CaSiTeO$_6$ (space group P$\bar{3}$1c, No. 163), temperature: 300; DFT-HSE06; κ$_L$ along the highest-κ$_L$ direction (BTE, HSE06, 300 K) 17.65 W/(m K); isotropic average of κ$_l$ at 300 K in the absence of isotopic disorder (HSE06 Boltzmann transport calculation) 13.97 W/(m K); τ$_{4ph}$⁻¹/τ$_{tot}$⁻¹ for heat-carrying phonons at T = 300 K (HSE06, Boltzmann equation) 3.0 %; phonon mean free path at 50% cumulative lattice thermal conductivity at 300 K (BTE, HSE06) 45.6 nm; κ$_{ph}$(300 K) along a from HSE06 Boltzmann transport calculations 17.65 W/(m K); b-axis lattice thermal conductivity at 300 K (HSE06, phonon BTE) 17.65 W/(m K)
BeB$_2$S$_4$ (space group I$\bar{4}$, No. 82), temperature: 300; DFT-HSE06; κ$_L$ along the highest-κ$_L$ direction (BTE, HSE06, 300 K) 77.14 W/(m K); isotropic average of κ$_l$ at 300 K in the absence of isotopic disorder (HSE06 Boltzmann transport calculation) 66.30 W/(m K); τ$_{4ph}$⁻¹/τ$_{tot}$⁻¹ for heat-carrying phonons at T = 300 K (HSE06, Boltzmann equation) 2.1 %; phonon mean free path at 50% cumulative lattice thermal conductivity at 300 K (BTE, HSE06) 173.5 nm; κ$_{ph}$(300 K) along a from HSE06 Boltzmann transport calculations 56.17 W/(m K); b-axis lattice thermal conductivity at 300 K (HSE06, phonon BTE) 56.17 W/(m K)
V$_3$Cu$_4$Li$_5$S$_{12}$ (space group P222, No. 16), temperature: 300; DFT-HSE06; κ$_L$ along the highest-κ$_L$ direction (BTE, HSE06, 300 K) 6.51 W/(m K); isotropic average of κ$_l$ at 300 K in the absence of isotopic disorder (HSE06 Boltzmann transport calculation) 3.79 W/(m K); τ$_{4ph}$⁻¹/τ$_{tot}$⁻¹ for heat-carrying phonons at T = 300 K (HSE06, Boltzmann equation) 18.2 %; phonon mean free path at 50% cumulative lattice thermal conductivity at 300 K (BTE, HSE06) 46.7 nm; κ$_{ph}$(300 K) along a from HSE06 Boltzmann transport calculations 1.98 W/(m K); b-axis lattice thermal conductivity at 300 K (HSE06, phonon BTE) 2.78 W/(m K)
V$_2$Ca$_2$O$_7$ (space group P$\bar{1}$, No. 2), temperature: 300; DFT-HSE06; κ$_L$ along the highest-κ$_L$ direction (BTE, HSE06, 300 K) 1.31 W/(m K); isotropic average of κ$_l$ at 300 K in the absence of isotopic disorder (HSE06 Boltzmann transport calculation) 1.15 W/(m K); τ$_{4ph}$⁻¹/τ$_{tot}$⁻¹ for heat-carrying phonons at T = 300 K (HSE06, Boltzmann equation) 23.5 %; phonon mean free path at 50% cumulative lattice thermal conductivity at 300 K (BTE, HSE06) 5.3 nm; κ$_{ph}$(300 K) along a from HSE06 Boltzmann transport calculations 1.06 W/(m K); b-axis lattice thermal conductivity at 300 K (HSE06, phonon BTE) 1.08 W/(m K)
TiGe$_2$O$_6$ (space group P4$_2$/mnm, No. 136), temperature: 300, grain: 20; DFT-HSE06; κ$_L$ along the highest-κ$_L$ direction (BTE, HSE06, 300 K) 21.30 W/(m K); isotropic average of κ$_l$ at 300 K in the absence of isotopic disorder (HSE06 Boltzmann transport calculation) 18.34 W/(m K); τ$_{4ph}$⁻¹/τ$_{tot}$⁻¹ for heat-carrying phonons at T = 300 K (HSE06, Boltzmann equation) 4.3 %; phonon mean free path at 50% cumulative lattice thermal conductivity at 300 K (BTE, HSE06) 48.7 nm; κ$_{ph}$(300 K) along a from HSE06 Boltzmann transport calculations 16.20 W/(m K); b-axis lattice thermal conductivity at 300 K (HSE06, phonon BTE) 16.20 W/(m K)
ordered Sn$_{0.2}$Si$_{0.8}$ (space group R$\bar{3}$m, No. 166), temperature: 300; DFT-HSE06; κ$_L$ along the highest-κ$_L$ direction (BTE, HSE06, 300 K) 51.76 W/(m K); isotropic average of κ$_l$ at 300 K in the absence of isotopic disorder (HSE06 Boltzmann transport calculation) 44.68 W/(m K); τ$_{4ph}$⁻¹/τ$_{tot}$⁻¹ for heat-carrying phonons at T = 300 K (HSE06, Boltzmann equation) 9.0 %; phonon mean free path at 50% cumulative lattice thermal conductivity at 300 K (BTE, HSE06) 127.1 nm; κ$_{ph}$(300 K) along a from HSE06 Boltzmann transport calculations 51.76 W/(m K); b-axis lattice thermal conductivity at 300 K (HSE06, phonon BTE) 51.76 W/(m K)
BiLaO$_4$ (space group C2/c, No. 15), temperature: 300; DFT-HSE06; κ$_L$ along the highest-κ$_L$ direction (BTE, HSE06, 300 K) 2.88 W/(m K); isotropic average of κ$_l$ at 300 K in the absence of isotopic disorder (HSE06 Boltzmann transport calculation) 2.46 W/(m K); τ$_{4ph}$⁻¹/τ$_{tot}$⁻¹ for heat-carrying phonons at T = 300 K (HSE06, Boltzmann equation) 10.1 %; phonon mean free path at 50% cumulative lattice thermal conductivity at 300 K (BTE, HSE06) 9.7 nm; κ$_{ph}$(300 K) along a from HSE06 Boltzmann transport calculations 2.86 W/(m K); b-axis lattice thermal conductivity at 300 K (HSE06, phonon BTE) 2.11 W/(m K)
spinel Ga$_2$ZnO$_4$; DFT-HSE06; κ$_L$ along the highest-κ$_L$ direction (BTE, HSE06, 300 K) 23.32 W/(m K)
rutile GeO$_2$ (space group P4$_2$/mnm, No. 136), temperature: 300; DFT-HSE06; κ$_L$ along the highest-κ$_L$ direction (BTE, HSE06, 300 K) 62.85 W/(m K); isotropic average of κ$_l$ at 300 K in the absence of isotopic disorder (HSE06 Boltzmann transport calculation) 48.94 W/(m K); τ$_{4ph}$⁻¹/τ$_{tot}$⁻¹ for heat-carrying phonons at T = 300 K (HSE06, Boltzmann equation) 2.5 %; phonon mean free path at 50% cumulative lattice thermal conductivity at 300 K (BTE, HSE06) 63.0 nm; κ$_{ph}$(300 K) along a from HSE06 Boltzmann transport calculations 38.28 W/(m K); b-axis lattice thermal conductivity at 300 K (HSE06, phonon BTE) 38.28 W/(m K); vs observed: GeO2 (P42/mnm): thermal conductivity = 52.9 W/(m K) (film, 1100 nm, along c, 300 K, time-domain thermoreflectance)
ordered Hg$_{0.5}$Cd$_{0.5}$Te (space group I$\bar{4}$2d, No. 122), temperature: 300; DFT-HSE06; κ$_L$ along the highest-κ$_L$ direction (BTE, HSE06, 300 K) 1.36 W/(m K); isotropic average of κ$_l$ at 300 K in the absence of isotopic disorder (HSE06 Boltzmann transport calculation) 1.31 W/(m K); τ$_{4ph}$⁻¹/τ$_{tot}$⁻¹ for heat-carrying phonons at T = 300 K (HSE06, Boltzmann equation) 29.6 %; phonon mean free path at 50% cumulative lattice thermal conductivity at 300 K (BTE, HSE06) 85.7 nm; κ$_{ph}$(300 K) along a from HSE06 Boltzmann transport calculations 1.29 W/(m K); b-axis lattice thermal conductivity at 300 K (HSE06, phonon BTE) 1.29 W/(m K)
CuYO$_2$ (space group R$\bar{3}$m, No. 166), temperature: 300; DFT-HSE06; κ$_L$ along the highest-κ$_L$ direction (BTE, HSE06, 300 K) 32.77 W/(m K); isotropic average of κ$_l$ at 300 K in the absence of isotopic disorder (HSE06 Boltzmann transport calculation) 24.95 W/(m K); τ$_{4ph}$⁻¹/τ$_{tot}$⁻¹ for heat-carrying phonons at T = 300 K (HSE06, Boltzmann equation) 9.6 %; phonon mean free path at 50% cumulative lattice thermal conductivity at 300 K (BTE, HSE06) 199.0 nm; κ$_{ph}$(300 K) along a from HSE06 Boltzmann transport calculations 20.45 W/(m K); b-axis lattice thermal conductivity at 300 K (HSE06, phonon BTE) 20.45 W/(m K)
zircon-type VLuO$_4$, temperature: 300; DFT-HSE06; κ$_L$ along the highest-κ$_L$ direction (BTE, HSE06, 300 K) 7.26 W/(m K); isotropic average of κ$_l$ at 300 K in the absence of isotopic disorder (HSE06 Boltzmann transport calculation) 6.45 W/(m K); τ$_{4ph}$⁻¹/τ$_{tot}$⁻¹ for heat-carrying phonons at T = 300 K (HSE06, Boltzmann equation) 6.3 %; phonon mean free path at 50% cumulative lattice thermal conductivity at 300 K (BTE, HSE06) 25.8 nm; κ$_{ph}$(300 K) along a from HSE06 Boltzmann transport calculations 6.03 W/(m K); b-axis lattice thermal conductivity at 300 K (HSE06, phonon BTE) 6.03 W/(m K); vs observed: thermal conductivity = 7.5 W/(m K) (single crystal, along a, undoped, approximate literature average)
Ga$_2$CaO$_4$ (space group Pnma, No. 62), temperature: 300; DFT-HSE06; κ$_L$ along the highest-κ$_L$ direction (BTE, HSE06, 300 K) 8.20 W/(m K); isotropic average of κ$_l$ at 300 K in the absence of isotopic disorder (HSE06 Boltzmann transport calculation) 6.54 W/(m K); τ$_{4ph}$⁻¹/τ$_{tot}$⁻¹ for heat-carrying phonons at T = 300 K (HSE06, Boltzmann equation) 4.0 %; phonon mean free path at 50% cumulative lattice thermal conductivity at 300 K (BTE, HSE06) 51.3 nm; κ$_{ph}$(300 K) along a from HSE06 Boltzmann transport calculations 8.20 W/(m K); b-axis lattice thermal conductivity at 300 K (HSE06, phonon BTE) 5.00 W/(m K)
Ga$_2$ZnGeN$_4$ (space group I$\bar{4}$, No. 82), temperature: 300; DFT-HSE06; κ$_L$ along the highest-κ$_L$ direction (BTE, HSE06, 300 K) 89.49 W/(m K); isotropic average of κ$_l$ at 300 K in the absence of isotopic disorder (HSE06 Boltzmann transport calculation) 99.72 W/(m K); τ$_{4ph}$⁻¹/τ$_{tot}$⁻¹ for heat-carrying phonons at T = 300 K (HSE06, Boltzmann equation) 3.0 %; phonon mean free path at 50% cumulative lattice thermal conductivity at 300 K (BTE, HSE06) 363.1 nm; κ$_{ph}$(300 K) along a from HSE06 Boltzmann transport calculations 89.49 W/(m K); b-axis lattice thermal conductivity at 300 K (HSE06, phonon BTE) 89.49 W/(m K)
chalcopyrite ZnGeAs2 (space group I-42d), temperature: 300; DFT-HSE06; κ$_L$ along the highest-κ$_L$ direction (BTE, HSE06, 300 K) 20.06 W/(m K); isotropic average of κ$_l$ at 300 K in the absence of isotopic disorder (HSE06 Boltzmann transport calculation) 19.98 W/(m K); τ$_{4ph}$⁻¹/τ$_{tot}$⁻¹ for heat-carrying phonons at T = 300 K (HSE06, Boltzmann equation) 8.1 %; phonon mean free path at 50% cumulative lattice thermal conductivity at 300 K (BTE, HSE06) 233.2 nm; κ$_{ph}$(300 K) along a from HSE06 Boltzmann transport calculations 19.10 W/(m K); b-axis lattice thermal conductivity at 300 K (HSE06, phonon BTE) 19.10 W/(m K); vs observed: thermal conductivity = 0.11 W/(cm K), or 11 W/(m K) (300 K)
V$_2$ThSrO$_8$ (space group I$\bar{4}$, No. 82), temperature: 300; DFT-HSE06; κ$_L$ along the highest-κ$_L$ direction (BTE, HSE06, 300 K) 3.53 W/(m K); isotropic average of κ$_l$ at 300 K in the absence of isotopic disorder (HSE06 Boltzmann transport calculation) 3.23 W/(m K); τ$_{4ph}$⁻¹/τ$_{tot}$⁻¹ for heat-carrying phonons at T = 300 K (HSE06, Boltzmann equation) 4.1 %; phonon mean free path at 50% cumulative lattice thermal conductivity at 300 K (BTE, HSE06) 21.8 nm; κ$_{ph}$(300 K) along a from HSE06 Boltzmann transport calculations 3.53 W/(m K); b-axis lattice thermal conductivity at 300 K (HSE06, phonon BTE) 3.53 W/(m K)